First-principles data

crystal & space group & case & expt. & method & result \\
\hline
C6H6Se4 & P2_1, No. 4 & at p = 2 GPa & - & PBEsol+D3(BJ) & calculated smallest direct gap 0.728 eV \\
GeTi3O8 & P2/m & - & - & GLLB-SC & calculated smallest direct gap 3.562 eV \\
C14H8O2 & P21/c & - & - & HSE06+D3 & calculated smallest direct gap 3.501 eV \\
r-BN & R3m & - & BN (hexagonal layered, P63/mmc): smallest direct gap = 6.36 eV (film, 300 K, photocurrent excitation spectroscopy) & vdW-DF-C09 & calculated smallest direct gap 4.661 eV \\
stillwellite-type lead borophosphate & - & at p = 3 GPa & - & r2SCANh & calculated smallest direct gap 6.122 eV \\
BeCd5S4Te2 & P3m1, No. 156 & - & - & HSE & calculated smallest direct gap 0.692 eV \\
C24H18N6 & P-1, No. 2 & (010) in-plane biaxial strain of +2.4%, no out-of-plane cell relaxation & - & HSE06+D3 & calculated smallest direct gap 0.619 eV \\
Ga2Te3 & I41md & - & Ga2Te3 (α, cubic, F-43m): hole mass = 0.23 m_e & HSE & calculated smallest direct gap 1.822 eV; hole mass (harmonic mean over directions) 0.318 m_e \\
C14H14N4O6 & P-1 & at 2 GPa & - & HSE06+D3 & calculated smallest direct gap 3.598 eV \\
AsBa2BiLi2 & P-6m2, No. 187 & cell parameters taken from Li2Ba2SbBi & - & PBE0 & calculated smallest direct gap 1.786 eV \\
CdPb4S4Se & R3m, No. 160 & +0.75% axial strain in the [11-20] direction & - & HSE & calculated smallest direct gap 1.026 eV \\
F2HLi & R-3m, No. 166 & (11-20) in-plane biaxial strain of +4.5%, no out-of-plane cell relaxation & - & HSEsol & calculated smallest direct gap 10.09 eV \\
anatase titanium dioxide & I4_1/amd, No. 141 & - & smallest direct gap = 3.5 eV (anatase), hole mass = 0.8 m_e (anatase, 298 K) & HSE & calculated smallest direct gap 4.022 eV; hole mass (harmonic mean over directions) 1.413 m_e \\
ordered GeSe0.5Te0.5 & Cm, No. 8 & - & - & GW (G₀W₀@r2SCAN) & calculated smallest direct gap 0.881 eV \\
AuK5O2Pt & P4/mmm, No. 123 & - & - & HSE & calculated smallest direct gap 0.821 eV \\
Cu3Al2GaSe6 & C2 & - & - & HSE06+D3 & calculated smallest direct gap 1.622 eV \\
Mg3N2 & P-3m1 & +3% biaxial strain in the (11-20) plane & unstrained Mg3N2 (anti-bixbyite, Ia-3): band gap = 2.8 eV & BLYP & calculated smallest direct gap 1.454 eV \\
AlGa2N3 & Cmc2_1, No. 36 & cell parameters taken from AlIn2N3 & AlGa2N3 (alloy, P63mc): band gap = 4.09 eV (film, photoluminescence peak) & GGA-PBEsol & calculated smallest direct gap 1.230 eV \\
ordered In0.25Al0.5Ga0.25Sb0.75As0.25 & Pm, No. 6 & - & - & HSE & calculated smallest direct gap 0.185 eV \\
C12H12S4 & C2/m & at 4.5 GPa & - & HSEsol & calculated smallest direct gap 2.682 eV \\
ordered Hf0.5Zr0.5S0.25Se1.75 & P3m1, No. 156 & under biaxial strain of +1.5% in the (0001) plane & - & PBEsol0 & calculated smallest direct gap 2.461 eV \\
Ba3N2OZn & P4/mmm, No. 123 & - & - & HSE & calculated smallest direct gap 1.334 eV \\
delafossite AgScO2 & R-3m & - & - & GW (G₀W₀@PBE) & calculated smallest direct gap 4.071 eV \\
As3B2In2P & Fmm2, No. 42 & - & - & HSE & calculated smallest direct gap 0.630 eV \\